## Zn4SSe2Te in Amm2
r2SCAN results
volume per atom: 23 Å3/atom

## ordered Al0.5In0.25Ga0.25P0.75Sb0.25 in Amm2
r2SCAN+rVV10+SOC results
volume per atom: 24 Å3/atom

## ordered Zr0.25Ti0.75NiGe in P-43m
PBEsol results
volume per atom: 15 Å3/atom

## TaPt3Ni in C2/c
r2SCAN+rVV10 results
volume per atom: 15 Å3/atom

## Mg2Ir3Zn6 in C2/m
PET-OMAD-S (machine-learned potential) results
volume per atom: 14 Å3/atom

## Sc4P3N in Pm-3m
r2SCAN results
volume per atom: 17 Å3/atom

## Ba2ZrMnO6 in Fm-3m
PBEsol results
remark: not the ground state
volume per atom: 13 Å3/atom

## GeSnO4 in P21/c
rigid-ion Morse (force field) results
volume per atom: 11 Å3/atom

## Nb2WSi3Ge3 in C2
mBEEF results
volume per atom: 15 Å3/atom

## Bi2O3 in Pbcn
PBEsol results
volume per atom: 17 Å3/atom
experimental value: Bi2O3 (P-421c): volume 16.88 Å³/atom (diffraction)

## CoNi2Cu in R-3m
r2SCAN+rVV10 results
volume per atom: 11 Å3/atom

## PuZn2 in Fd-3m
SevenNet-0 (machine-learned potential) results
volume per atom: 19 Å3/atom
experimental value: volume 19.47 Å³/atom (diffraction)

## MnPt2O6 in P-31m
r2SCAN+rVV10 results
volume per atom: 11 Å3/atom

## Ag4Cu5 in P-1
r2SCAN+rVV10 results
volume per atom: 14 Å3/atom

## Cs2RbMg12As9 in Cmmm
HSE06 results
volume per atom: 27 Å3/atom

## Ca2NF in Fd-3m
r2SCAN results
volume per atom: 15 Å3/atom

## SrMgH4 in Cmc21
r2SCAN results
volume per atom: 12 Å3/atom

## TaTi2Mo5 in P42/mmc
EAM (force field) results
volume per atom: 16 Å3/atom

## RaPo in Fm-3m
PET-MAD-S 1.6 (machine-learned potential) results
volume per atom: 50 Å3/atom

## TiV3Ru2Si4 in Amm2
PET-OMat-S (machine-learned potential) results
volume per atom: 14 Å3/atom

## Ag3Zn3Ga2 in C2/m
PBEsol results
volume per atom: 16 Å3/atom

## Sr2AsCl in R-3m
LDA results
volume per atom: 29 Å3/atom

## K2ZrCl4Br2 in I4/m
HSE06 results
volume per atom: 32 Å3/atom

## ordered Ga0.6Al0.4P0.6Sb0.4 in Imm2
PBEsol results
volume per atom: 23 Å3/atom